Calculated properties

CuBa2O2I (space group P21/m) by hybrid DFT (HSE06) => calculated smallest direct band-gap energy Eg,dir 3.89 eV, calculated E_gap with SO coupling 3.88 eV, calculated min. direct gap (incl. SOC) 3.88 eV
AgPH2S4 (space group P1) by hybrid DFT (HSE06) => calculated smallest direct band-gap energy Eg,dir 3.58 eV, calculated E_gap with SO coupling 3.54 eV
BaSrMgAsP (space group Cmc21) by hybrid DFT (HSE06) => calculated smallest direct band-gap energy Eg,dir 1.74 eV, calculated E_gap with SO coupling 1.51 eV
ScCe2Rb3Te6 (space group C2/m) by r2SCAN+rVV10 => calculated smallest direct band-gap energy Eg,dir 0.96 eV, calculated E_gap with SO coupling 0.91 eV
Ba4TiIr2O10 (space group Cmc21) by hybrid DFT (HSE06) => calculated smallest direct band-gap energy Eg,dir 1.65 eV, calculated E_gap with SO coupling 1.67 eV, calculated min. direct gap (incl. SOC) 1.69 eV
UCu2Rb2S4 (space group C2/m) by hybrid DFT (HSE06) => calculated smallest direct band-gap energy Eg,dir 2.16 eV
MgMn4O8 (space group P-1) by hybrid DFT (HSE06) => calculated smallest direct band-gap energy Eg,dir 2.68 eV
KSb3O4Br2 (space group Amm2) by hybrid DFT (HSE06) => calculated smallest direct band-gap energy Eg,dir 3.15 eV, calculated E_gap with SO coupling 2.61 eV, calculated min. direct gap (incl. SOC) 3.10 eV
Tl2AgBr3Cl (space group Amm2) by hybrid DFT (HSE06) => calculated smallest direct band-gap energy Eg,dir 0.94 eV, calculated E_gap with SO coupling 0.79 eV
Ba3MgTa2O9 (space group P-3m1) by hybrid DFT (HSE06) => calculated smallest direct band-gap energy Eg,dir 5.07 eV, calculated E_gap with SO coupling 4.81 eV, calculated min. direct gap (incl. SOC) 4.94 eV
CaPu(BO3)2 (space group R-3) by hybrid DFT (HSE06) => calculated smallest direct band-gap energy Eg,dir 3.27 eV
RbH2PO4 (space group I-42d) by hybrid DFT (HSE06) => calculated smallest direct band-gap energy Eg,dir 7.35 eV, calculated E_gap with SO coupling 7.32 eV
CsTiSe2S (space group P-1) by hybrid DFT (HSE06) => calculated smallest direct band-gap energy Eg,dir 1.73 eV, calculated E_gap with SO coupling 1.66 eV
TbVO8Se2 (space group P21/m) by hybrid DFT (HSE06) (remark: 4f levels left out) => calculated smallest direct band-gap energy Eg,dir 2.75 eV
CsK3H4 (space group I4/mmm) by hybrid DFT (HSE06) => calculated smallest direct band-gap energy Eg,dir 3.52 eV, calculated E_gap with SO coupling 3.50 eV
2H-CuScO2 (space group P63/mmc) by hybrid DFT (HSE06) => calculated smallest direct band-gap energy Eg,dir 3.74 eV, calculated E_gap with SO coupling 3.66 eV; vs observed: CuScO2 (phase not stated): optical gap 3.3 eV; CuScO2 (3-layer polytype, R-3m): optical gap 3.88 eV (powder, UV-vis absorption spectra)
CaTl2F4 (space group I4/mmm) by hybrid DFT (HSE06) => calculated smallest direct band-gap energy Eg,dir 5.09 eV, calculated E_gap with SO coupling 4.83 eV, calculated min. direct gap (incl. SOC) 4.89 eV
hematophanite (Fe3Pb4O8Cl) by hybrid DFT (HSE06) => calculated smallest direct band-gap energy Eg,dir 3.06 eV, calculated E_gap with SO coupling 2.58 eV
ordered Cd0.25Zn0.75Se (space group Amm2) by GW (G0W0 from r2SCAN) => calculated smallest direct band-gap energy Eg,dir 2.28 eV, Z factor at the valence band edge 0.78, Z(CBM) 0.81, calculated E_gap with SO coupling 2.18 eV, calculated min. direct gap (incl. SOC) 2.18 eV; vs observed: Cd0.25Zn0.75Se (alloy, F-43m): band gap 2.46 eV (film, 15 K, photoluminescence)
TaH6C2O2Br3 (space group P-1) by r2SCAN+rVV10 => calculated smallest direct band-gap energy Eg,dir 2.87 eV, calculated E_gap with SO coupling 2.76 eV
AuGdNd2O6 (space group P-1) by hybrid DFT (HSE06) (remark: 4f levels left out) => calculated smallest direct band-gap energy Eg,dir 3.51 eV
GdYO4H2 (space group Pm) by hybrid DFT (HSE06) => calculated smallest direct band-gap energy Eg,dir 5.70 eV
CuNaTe (space group P4/nmm) by hybrid DFT (HSE06) => calculated smallest direct band-gap energy Eg,dir 1.68 eV, calculated E_gap with SO coupling 1.46 eV, calculated min. direct gap (incl. SOC) 1.46 eV
RuHgCsBr6 (space group C2) by hybrid DFT (HSE06) => calculated smallest direct band-gap energy Eg,dir 1.79 eV
ZrAsO4 (space group Cm) by hybrid DFT (HSE06) => calculated smallest direct band-gap energy Eg,dir 5.57 eV, calculated E_gap with SO coupling 5.34 eV
K2AgGaF6 (space group Fm-3m) by DFT (r2SCAN) => calculated smallest direct band-gap energy Eg,dir 2.84 eV
C12H10BiI3N2 (space group P-1) by hybrid DFT (HSE06) => calculated smallest direct band-gap energy Eg,dir 2.74 eV, calculated E_gap with SO coupling 2.48 eV, calculated min. direct gap (incl. SOC) 2.48 eV
VHfO4 (space group I41md) by hybrid DFT (HSE06) => calculated smallest direct band-gap energy Eg,dir 2.46 eV, calculated E_gap with SO coupling 2.46 eV
VCoKSe3 (space group P21/m) by hybrid DFT (HSE06) => calculated smallest direct band-gap energy Eg,dir 1.03 eV
InLaO3 (space group P63cm) by hybrid DFT (HSE06) => calculated smallest direct band-gap energy Eg,dir 3.78 eV, calculated E_gap with SO coupling 3.63 eV
RbTiCl3 (space group C2/m) by hybrid DFT (HSE06) => calculated smallest direct band-gap energy Eg,dir 2.39 eV
FeMg6O8 (space group Fm-3m) by r2SCAN+U => calculated smallest direct band-gap energy Eg,dir 2.07 eV